At the DFT-LDA level, monoclinic In2GaPAs2 (Cm, no. 8) (+2% biaxial strain in the (001) plane, other dimensions held) (remark: doubtful: the gap is so narrow that the bands may be crossed or inverted) shows a calculated smallest direct gap of 0.049 eV.
At the HSE03 level, rhombohedral BiSb3Se3Te3 (R3m, no. 160) (at 1.5 GPa) (remark: doubtful: the gap is so narrow that the bands may be crossed or inverted) shows a calculated smallest direct gap of 0.106 eV.
According to r2SCAN meta-GGA, PbSnF2Br2 (P4mm) (on the lattice of PbSnF2Cl2) has a calculated smallest direct gap of 2.568 eV.
At the DFT (PBE) level, monoclinic Cd4HfSnO8 (cadmium hafnium tin oxide) (P2/m, no. 10) (+0.5% biaxial strain in the (010) plane) shows a calculated smallest direct gap of 0.824 eV.
At the HSE06@PBE level, 2H-tungsten(IV) telluride (-0.75% uniaxial strain along [1-100]) shows a calculated smallest direct gap of 1.438 eV.
At the PBE0 level, α-divanadium pentoxide (Pmmn, no. 59) (-0.5% biaxial strain in the (100) plane) shows a calculated smallest direct gap of 4.382 eV. In experiments on unstrained V2O5 (Pmmn), the smallest direct gap is 2.3 eV (powder, diffuse reflectance).
According to HSE03, a freestanding sheet of ZrSSe has a calculated smallest direct gap of 1.862 eV.
At the HSE06 hybrid DFT level, wurtzite aluminium arsenide (P6_3mc, no. 186) shows a calculated smallest direct gap of 2.518 eV. In experiments on AlAs (phase not stated), the smallest direct gap is 3.1 eV (2 K).
At the HSE06 hybrid DFT level, trigonal ScAl3B2N6 (P3m1, no. 156) shows a calculated smallest direct gap of 4.398 eV.
According to GW (G0W0 from LDA), 1T-hafnium(IV) sulfide (P-3m1, no. 164) has a calculated smallest direct gap of 2.830 eV.
At the PBE0 level, SnGe2O6 (C222) (on the lattice of TiGe2O6) shows a calculated smallest direct gap of 5.302 eV.
At the r2SCAN meta-GGA level, MgCdZnO3 (P21) (+3% biaxial strain in the (001) plane) shows a calculated smallest direct gap of 1.550 eV.
At the HSE06 hybrid DFT level, tetragonal lead(II) titanate (+1% biaxial strain in the (110) plane) shows a calculated smallest direct gap of 3.869 eV.
At the DFT (PBEsol) level, hexagonal Ga2Se3 (gallium sesquiselenide) (P6_122, no. 178) (at 1.5 GPa) shows a calculated smallest direct gap of 1.227 eV. As measured, Ga2Se3 (α, sphalerite, F-43m) at ambient pressure has a smallest direct gap of 2.1 eV.
According to r2SCAN meta-GGA, trigonal Mg2ZnO3 (magnesium zinc oxide) (P-3m1, no. 164) (-2.4% biaxial strain in the (0001) plane) has a calculated smallest direct gap of 4.151 eV.
At the DFT (PBEsol) level, 6H-SiC (P63mc) shows a calculated smallest direct gap of 3.025 eV. When SiC (3C, F-43m) is measured, the smallest direct gap is 6.0 eV (298 K).
According to HSE06@PBE, tetragonal Sr2ZrPbO6 (strontium zirconium lead oxide) (P4/m, no. 83) (on the lattice of Sr2ZrSnO6) has a calculated smallest direct gap of 3.547 eV.
At the PBE+U level, rhombohedral FeCrO3 (iron chromium oxide) (R32, no. 155) shows a calculated smallest direct gap of 2.675 eV. In the lab, FeCrO3 (alloy, R-3c) shows a band gap of 1.67 eV (diffuse reflectance at room temperature).
At the DFT (PBEsol) level, a freestanding sheet of PtTe2 (platinum ditelluride) shows a calculated smallest direct gap of 1.056 eV.
According to PBEsol0, monoclinic CuScCl2Br2 (Cm, no. 8) has a calculated smallest direct gap of 2.847 eV.
At the GFN1-xTB (tight binding) level, hexagonal W3MoS8 (tungsten molybdenum sulfide) (P-6m2, no. 187) (at 1.5 GPa) shows a calculated smallest direct gap of 1.199 eV. Measurements on Mo0.25W0.75S2 (alloy, P63/mmc) find a band gap of 2.27 eV (1 layer, 300 K, scanning tunnelling spectroscopy).
At the DFT (PBE) level, tetragonal Sc2AlN3 (scandium aluminum nitride) (I-4m2, no. 119) shows a calculated smallest direct gap of 2.404 eV.
At the HSE06+D3(BJ)-ATM level, tetragonal NaCa2LaTi4O12 (P-42m, no. 111) (+0.8% biaxial strain in the (100) plane) shows a calculated smallest direct gap of 3.318 eV.
According to DFT (PBE), a freestanding sheet of VReS4 (vanadium rhenium sulfide) (+1.5% uniaxial strain along a shortest lattice vector) has a calculated smallest direct gap of 1.266 eV.